Calculated properties

tetragonal strontium molybdate; HSE06 hybrid DFT; net magnetic moment 0.00 μB per atom
(011)-oriented γ-sulfur surface (space group P2/c, No. 13); r²SCAN+rVV10; surface energy 0.13 J/m²
Tl2CoMnO6 (space group P21/c); r²SCAN+U; density 9.22 g/cm³; energy above competing phases 29 meV/atom
NiHfO3 (space group R3c); r²SCAN+U; largest atomic moment 1.68 μB; magnetisation 0.00 T; lead of parallel spins over the best other order -16 meV per magnetic atom
TiScB4 (space group Pmmm, No. 47); r2SCAN meta-GGA; formation energy -0.99 eV per atom
(001)-oriented VTi4C5 surface (space group I4/m, No. 87); r2SCAN meta-GGA; work function 4.24 eV
Sb4B3N3Te3 (space group P3, No. 143); rev-vdW-DF2; net magnetic moment 0.00 μB per atom
Mn9Lu7Te32 (space group P4mm, No. 99); r²SCAN+rVV10; largest atomic moment 4.46 μB; magnetisation 0.04 T; size of the spin polarisation at Fermi level 13 %; lead of parallel spins over the best other order -364 meV per magnetic atom
magnesium oxide (MgO) (space group Fm-3m, No. 225), temperature: 300; r²SCAN+rVV10; lattice thermal conductivity along c at 300 K by the Boltzmann equation in r2SCAN 62.54 W/(m K) [lab value: thermal conductivity = 52 W/(m K) (300 K, handbook value)]
Ta2Nb4PtAl (space group Pmmm), (120) surface; r2SCAN meta-GGA; surface energy 2.41 J/m²
antiperovskite AlSc3C (space group Pm-3m, No. 221); r2SCAN meta-GGA; bulk modulus 106 GPa
magnesium titanate (MgTiO3) (space group R-3, No. 148), temperature: 300; Boltzmann equation in PET-MAD, on a structure that the potential relaxed and DFT didn't; mean lattice thermal conductivity at 300 K by the Boltzmann equation in a learned potential 12.31 W/(m K); lattice thermal conductivity in its best direction at 300 K by the Boltzmann equation in a learned potential 12.33 W/(m K); lattice thermal conductivity in its worst direction at 300 K by the Boltzmann equation in a learned potential 12.30 W/(m K); ratio of the best direction's lattice thermal conductivity to the worst's at 300 K by the Boltzmann equation in a learned potential 1.00; mean lattice thermal conductivity with one isotope of each element at 300 K by the Boltzmann equation in a learned potential 12.45 W/(m K); mean width of the phonons, as a share of their frequency, at 300 K by the Boltzmann equation in a learned potential 1.78 % [lab value: thermal conductivity = 6.7 W/(m K) (ceramic, 298 K, 1.7% porosity)]
TaSnS2 (space group P63/mmc, No. 194); r²SCAN, with independent particles; film's extinction coefficient k at 248 nm 1.59; film's refractive index n at 248 nm 2.72
Ga3Se2S (space group C2/m); HSE06+D3; net magnetic moment 0.00 μB per atom
ordered Mg0.5Zn3.5PdO5 (space group P-4m2, No. 115), temperature: 300, grain: 20; Boltzmann equation in r²SCAN; mean lattice thermal conductivity at 300 K by the Boltzmann equation in r2SCAN 22.53 W/(m K); lattice thermal conductivity in its worst direction at 300 K by the Boltzmann equation in r2SCAN 12.40 W/(m K); ratio of the best direction's lattice thermal conductivity to the worst's at 300 K by the Boltzmann equation in r2SCAN 2.23; mean width of the phonons, as a share of their frequency, at 300 K by the Boltzmann equation in r2SCAN 0.72 %; share of the lattice thermal conductivity that is tunnelling between modes at 300 K by the Boltzmann equation in r2SCAN 1.86 %; mean lattice thermal conductivity in r2SCAN at 300 K in grains of 20 nm 7.2 W/(m K)
AuNaKSb (space group Pmmn, No. 59); r²SCAN+rVV10; shear modulus 11 GPa; Young's modulus 29 GPa